Calculated properties

crystal	space group	case	method	remark	result	measured
orthorhombic N2O	Pnma	at 4 GPa	r²SCAN+D3(BJ)	-	V/N 11.8 A^3/atom	-
MoPbO4	P213	-	DFT (PBEsol)	-	max. Γ phonon freq. (computed cell) 920.7 cm⁻¹	-
hexagonal magnesium platinum phosphide MgPtP	P-6m2	on the lattice of MgNiP	DFT (PBEsol)	-	resistivity–mean free path product in the basal plane 8.320 10⁻¹⁶ Ω m²; product of resistivity and electron mean free path along the c direction 15.18 10⁻¹⁶ Ω m²	-
Ti5In	P-62m	-1% biaxial strain in the (0001) plane	hybrid DFT (HSE06)	-	calculated band-gap energy 0.00 eV	-
Sc2MgO4	R3m	-	rigid-ion Morse (force field)	without LO-TO splitting	ω_max(Γ) 867 cm⁻¹	-
cubic Sc-Ag-Sn compound ScAgSn	F-43m	-	PET-OMat-S (machine-learned potential)	-	heat of formation -0.44 eV/atom	-
tetragonal zirconium hafnium titanium germanide Zr4Hf3TiGe4	I-42m	-	DFT (r2SCAN)	without LO-TO splitting	ω_max(Γ) 281 cm⁻¹	-
CaO	F-43m	-	HSEsol	-	calculated band-gap energy 4.60 eV	CaO (Fm-3m): band gap = 6.9 eV (direct, optical)
half-Heusler ZrPtSn	-	-3% uniaxial strain along [001]	PET-OMAD-S (machine-learned potential)	-	energy difference ΔE with respect to the unstrained lattice 8.772 meV per atom; uniaxial stress (tension positive) -4.550 GPa	-
monoclinic Pb4Cd2S3Se3	C2/m	-	DFT (r2SCAN)	without LO-TO splitting	ω_max(Γ) 213 cm⁻¹	-
Ag2CdSnTe4	I-42m	-	PET-OMat-S (machine-learned potential)	-	elastic stiffness constant C44 17.89 GPa; Hill-averaged Poisson ratio 0.351; longitudinal acoustic velocity (polycrystalline average) 3.019 km/s; vt (polycrystal) 1.445 km/s; Debye characteristic temperature from elastic data 148.0 K	-
monoclinic palladium platinum arsenide PdPtAs4	P2_1/c	-	DFT (PBEsol)	-	vt (polycrystal) 2.856 km/s; Debye characteristic temperature from elastic data 362.2 K	-
orthorhombic La-Pt-Ag compound La2PtAg3	Pmm2	-	hybrid DFT (HSE06)	-	calculated band-gap energy 0.00 eV	-
ZnSi	Pnma	-	BLYP	-	N(E) within ~0.4 eV of EF 0.254 states/eV per atom	-
cubic Ti-Ru-Ni-Al compound TiRuNiAl	F-43m	-	DFT (r2SCAN)	-	incompressibility 203 GPa	-
hexagonal CdS	-	+1.5% uniaxial strain along [1-100]	DFT (r2SCAN)	-	V/N 25.6 A^3/atom	unstrained CdS (P63mc): volume = 25.12 Å³/atom (diffraction)
M'-YTaO4	P2/c	-	DFT (PBEsol)	-	lowest Γ-point phonon frequency excluding acoustic modes (imaginary reported as negative) 118.7 cm⁻¹	-
Mg2Cd3S5	Imm2	+2% biaxial strain in the (100) plane	DFT (LDA)	-	V/N 23.8 A^3/atom	-
tetragonal LiLa2AuO2Te2	P-4m2	-	r²SCAN0	-	calculated smallest direct gap 3.099 eV	-
ZnSnPAs	I212121	-	DFT (PBEsol)	-	V/N 23.6 A^3/atom	-
orthorhombic Hf2PbGeO8	Cmm2	-	DFT (PBEsol)	-	lowest Γ-point phonon frequency excluding acoustic modes (imaginary reported as negative) 69.49 cm⁻¹	-
rhombohedral Sr-Au-Pb compound Sr2Au3Pb	R-3m	-	DFT (LDA)	-	N(E) within ~0.2 eV of EF 0.446 states/eV per atom	-
BeCd3S2Se2	R3m	-	DFT (r2SCAN)	-	V/N 24.1 A^3/atom	-
tetragonal Co-Ir compound CoIr3	P4/mmm	-	MACE-MPA-0 (machine-learned potential)	-	max. Γ phonon freq. (computed cell) 206.6 cm⁻¹	-
HfIr2B2	I4/mmm	-	BEEF-vdW	-	lowest Γ-point phonon frequency excluding acoustic modes (imaginary reported as negative) 101.1 cm⁻¹	-
rhombohedral magnesium cadmium zinc selenide MgCdZnSe3	R3m	-	DFT (PBEsol)	-	hole effective mass (harmonic mean over directions) 0.294 mₑ; G_VRH 17.21 GPa; modulus of elasticity (Hill average) 46.59 GPa; elastic stiffness constant C11 76.41 GPa; elastic stiffness constant C12 42.07 GPa	-
hexagonal Y-Zn-Ga compound YZnGa	P6_3mc	at 4 GPa	hybrid DFT (HSE06)	-	calculated band-gap energy 0.00 eV	-
AlGa3GeO8	Cm	-	DFT (r2SCAN)	-	V/N 10.6 A^3/atom	-
BaSrGa2Si2	P4mm	-	DFT (r2SCAN)	-	N(E) within ~0.2 eV of EF 0.347 states/eV per atom; intraband plasma frequency ωp (isotropic average) 4.971 eV; ħω_p,ab 6.021 eV; unscreened plasma frequency along c 1.276 eV; direction-averaged ρλ 19.86 10⁻¹⁶ Ω m²; resistivity–mean free path product in the basal plane 13.99 10⁻¹⁶ Ω m²	-
tetragonal In-Ga-Bi compound InGaBi2	I-42d	-	DFT (PBEsol)	-	N(E) within ~0.2 eV of EF 0.086 states/eV per atom; G_VRH 17.02 GPa; modulus of elasticity (Hill average) 44.54 GPa; elastic stiffness constant C11 53.97 GPa; elastic stiffness constant C12 31.26 GPa; elastic stiffness constant C13 31.19 GPa	-
tetragonal Ni-Cu compound NiCu	I4_1/amd	-	DFT (PBEsol)	-	heat of formation 0.04 eV/atom	-
hexagonal potassium lithium telluride KLiTe	P-6m2	-	WC	-	heat of formation -1.05 eV/atom	-